Calculated properties

[r2SCAN+D3(BJ)-ATM] K4IrO4 (I4/m): highest spin moment of any atom = 1.171 Bohr magnetons
[r2SCAN] rubidium copper bromide RbCuBr₃ (Pbcn), (0 1 0)-oriented surface, thickness t = 18.3 Å (remark: not the ground state): highest spin moment of any atom = 0.503 Bohr magnetons
[PBE] CrCoS₂Br₂, 2D sheet: highest spin moment of any atom = 2.623 Bohr magnetons, mixing enthalpy ΔH_mix with respect to CrSBr and CoSBr in the same 2D structure = 33.83 meV/atom
[B3LYP] In3Ga2AlP6 (Cm), Pb substituting for Ga (site 2 of 2), 1 in 6: highest spin moment of any atom = 0.104 Bohr magnetons
[HSE06] hexagonal FeSe (P63/mmc): highest spin moment of any atom = 3.528 Bohr magnetons
[LDA] triclinic copper metavanadate: highest spin moment of any atom = 0.315 Bohr magnetons [observed: CuV2O6 (triclinic, P-1): ordered moment 0.72 μB (for Cu, 0 K, powder neutron diffraction with NMR extrapolation)]
[r2SCAN] vanadium(III) chloride (VCl₃) (R3̄): highest spin moment of any atom = 1.863 Bohr magnetons
[r2SCAN] Fe-Co-Ni compound Fe₅Co₄Ni (P4/mmm), (1 1 0)-oriented surface, thickness t = 5.9 Å: highest spin moment of any atom = 3.162 Bohr magnetons
[PBEsol] CdMnZnTe3 (Imm2): highest spin moment of any atom = 4.111 Bohr magnetons
[PBE] delafossite AgCrO2 (R-3m) (remark: not the ground state): highest spin moment of any atom = 2.822 Bohr magnetons
[HSEsol] scacchite (manganese(II) chloride), 2D sheet, layer number N = 1 (remark: not the ground state): highest spin moment of any atom = 4.553 Bohr magnetons
[HSE06] iron cobalt oxide FeCoO₄ (P2/m): highest spin moment of any atom = 2.893 Bohr magnetons
[PBE] Li3CaMnN3 (R-3): highest spin moment of any atom = 1.574 Bohr magnetons
[HSE06] nickel niobium oxide NiNbO₄ (P2/c), (0 0 1)-oriented surface, thickness t = 7.5 Å: highest spin moment of any atom = 0.950 Bohr magnetons
[r2SCAN] carbon (C) (R3̄m), neutral vacancy (VC) (site 2 of 2), 36-atom supercell: highest spin moment of any atom = 0.239 Bohr magnetons
[revPBE] europium lead telluride EuPb₃Te₄ (Pm3̄m): highest spin moment of any atom = 7.016 Bohr magnetons
[HSE06] brucite-type H₂FeO₂, 2D sheet, 3 monolayers: highest spin moment of any atom = 3.507 Bohr magnetons
[WC] Ga₃Al₃P₂As₄ (P3m1), Ti on the Ga site (TiGa) (site 3 of 3), substitution level 1/9: highest spin moment of any atom = 0.603 Bohr magnetons
[PBEsol] manganese iron telluride MnFeTe₂ (P3̄m1), (101̄0)-oriented surface, thickness t = 14.1 Å: highest spin moment of any atom = 3.507 Bohr magnetons
[PBEsol] hafnium tungsten titanium oxide HfWTi₂O₈ (Cmm2) (remark: doubtful): highest spin moment of any atom = 0.323 Bohr magnetons
[LDA+U] Ca2AsCl (P3m1), Cu substituting for Ca (6-fold site), under +1.5% of biaxial strain in the (0001) plane (on the ordered crystal's own axes), 1 in 18: highest spin moment of any atom = 0.076 Bohr magnetons
[PBE] titanium dioxide (TiO₂) (Pnma), N on the O site (NO) (2-fold site), substitution level 1/16: highest spin moment of any atom = 0.558 Bohr magnetons
[PBEsol] NiAs-type chromium monotelluride (P6₃/mmc), (112̄0)-oriented surface, thickness t = 4.0 Å: highest spin moment of any atom = 3.573 Bohr magnetons
[r2SCAN] eskolaite (chromia): highest spin moment of any atom = 2.291 Bohr magnetons [observed: ordered moment 2.8 μB (corundum, for Cr, neutron diffraction)]